Simulation summary

When Hg5Se4Te (space group I-4m2) is calculated with GGA-PBEsol, the ρ is 7.978 g/cm3, the average nearest-neighbor distance is 2.683 Å, the lattice constant a is 4.421 Å, the lattice parameter c is 30.80 Å and the mean bond length between the Hg site and its 4 nearest neighbours is 2.695 Å.
Measurements on Na (Im-3m) find a density of 0.97 g/cm³ (bcc). We ran GGA-PBE on Na (space group Im-3m) and found that its ρ is 1.022 g/cm3.
Experiment gives unstrained SrS (NaCl type, Fm-3m) a density of 3.7 g/cm³. We ran r²SCAN on rock salt SrS (uniaxial strain ε = +3% along [001]) and found that its ρ is 3.525 g/cm3, its average nearest-neighbor distance is 3.010 Å, its shortest bond length from S to its first coordination sphere is 3.010 Å, its maximum first-shell S–neighbour separation r$_{max}$ is 3.112 Å and its mean ε$_{trans}$ is -0.396 %.
Experiment gives LiCl (Fm-3m) a density of 2.068 g/cm³ (rock salt, 295 K, X-ray density) and a = 5.14 Å (298 K). We ran r2SCAN+D3(BJ) on rock-salt LiCl (space group Fm-3m) and found that its ρ is 2.202 g/cm3, its lattice constant a is 5.038 Å and its closest interatomic contact involving lithium is 2.519 Å.
When SiPb (space group P63/mmc) is calculated with GGA-PBEsol, the ρ is 8.048 g/cm3, the average nearest-neighbor distance is 2.912 Å, the lattice constant a is 3.886 Å, the lattice parameter c is 7.423 Å and the mean bond length between the Pb site and its 6 nearest neighbours is 2.912 Å.
When Fe$_2$Pt$_3$Pd$_3$ (space group P$\bar{4}$m2) is calculated with GGA-PBE, the ρ is 14.26 g/cm3, the average nearest-neighbor distance is 2.754 Å, the lattice constant a is 3.897 Å, the lattice parameter c is 7.791 Å and the mean bond length between the Pd site and its 12 nearest neighbours is 2.755 Å.
Experiment gives HBr (Cmc21) a = 6.12, b = 5.44, c = 5.614 Å (diffraction, on the paper's own axes). Experiment gives HBr (cubic, Fm-3m) a density of 2.78 g/cm³ (100 K). When HBr phase III is calculated with rev-vdW-DF2, the ρ is 3.017 g/cm3, the average nearest-neighbor distance is 1.478 Å, the b is 5.229 Å, the lattice parameter c is 5.376 Å and the average first-shell bond length around the Br site is 1.478 Å.
We ran GGA-PBEsol on Ba$_2$LaTaO$_6$ (space group C2/m) and found that its ρ is 7.237 g/cm3, its average nearest-neighbor distance is 2.169 Å, its lattice constant a is 10.44 Å, its b is 6.046 Å, its lattice parameter c is 6.132 Å and its conventional unit-cell parameter β is 125.1 °.